Cu2MoTi(010) in Pmn2_1, 9.6 Å film; PBE; γ_surf 1.28 J m⁻²
MoWSe4 in P-6m2, neutral hydrogen interstitial, 24-atom cell, from the pure elements; LDA (remark: doubtful: it includes the strain energy of another functional's geometry); E_form 0.83 eV
HgPdMgLi in F-43m; PET-OMat-S (machine-learned potential); average volume per atom 17.4 Å³/atom
CuSrSb in P6_3/mmc; PBE; DOS within ~0.4 eV of EF 0.125 states/eV per atom
CdMgS2(110) in P4/mmm, 10.6 Å film; PBE; ionization energy 4.84 eV
Mg2ZnS3 in P-3m1, Au substituting for Zn, 1 in 4; r2SCAN (remark: doubtful); total magnetization of the cell 0.333 μ_B; largest atomic spin magnetic moment 0.104 μ_B
Cu3YBa2O8 in P4/mmm, neutral copper vacancy (6-fold site), 28-atom cell, from the pure elements; MACE-MPA-0 (machine-learned potential); E_form 3.26 eV
Ta2HfC3 in Immm; PBEsol; formation energy per atom -0.82 eV atom⁻¹
β-Y2Si2O7 in C2/m; PBE; average volume per atom 13.3 Å³/atom; vs measured: volume = 12.92 Å³/atom (280 K, diffraction)
GeSiO4(110) in I4_1md, 6.5 Å film; PBE0@PBE; calculated lowest direct band-gap energy E_dir 5.628 eV
TiZrBa2O6 in P4mm, hafnium substituting for titanium, 1 in 4; PBEsol; a-axis lattice constant 5.792 Å; cell parameter along the c axis 4.161 Å; average bond length at the dopant site (5 nearest neighbors) 2.051 Å; change in average atomic volume 1.083 %
Ge(001), 5.8 Å film, hydrogen-capped; rSCAN; ionization energy 5.37 eV
ReNCl4 in I4, sulfur substituting for nitrogen, 1 in 4; r2SCAN+rVV10; total magnetization of the cell 1 μ_B; largest atomic spin magnetic moment 0.529 μ_B
Ge5Si3C2 in Cm, Sb substituting for Ge (site 1 of 5), 20% Sb; GFN1-xTB (tight binding); DOS within ~0.4 eV of EF 0.210 states/eV per atom
NiCu2 in Immm, (110) surface, 10.2 Å film; PBEsol (remark: doubtful); DOS within ~0.2 eV of EF 0.674 states/eV per atom
AlSb; PBE; average volume per atom 30.1 Å³/atom; vs measured: volume = 28.86 Å³/atom (diffraction)
KCd4P3 in R-3m, neutral P vacancy (4-fold site), under -3% of biaxial strain in the (0001) plane, 32-atom cell; PBE; calculated energy gap between occupied and unoccupied states 0.000 eV
SnTiSr2O6 in Fm-3m; GW (G0W0 from PBEsol); calculated Eg 4.81 eV
AuMg3(0001) in P6_3/mmc, 4.3 Å film; PBE (remark: doubtful); DOS within ~0.2 eV of EF 0.370 states/eV per atom
C54-TiSi2; PBEsol; DOS within ~0.4 eV of EF 0.353 states/eV per atom
Ge3C(11-20) in P3m1, 7.2 Å film; PBE (remark: doubtful: it includes the strain energy of another functional's geometry); γ_surf 0.42 J m⁻²
Be2CaAs2(11-20) in P-3m1, 7.7 Å film; HSE06@PBE; ionization energy 4.42 eV
Li4BaSe2I2 in P4/mmm; SevenNet-l3i5 (machine-learned potential); formation energy per atom -1.37 eV atom⁻¹
GaAl4P5 in R3m, (11-20) surface, 3.9 Å film; SCAN; calculated Eg 2.50 eV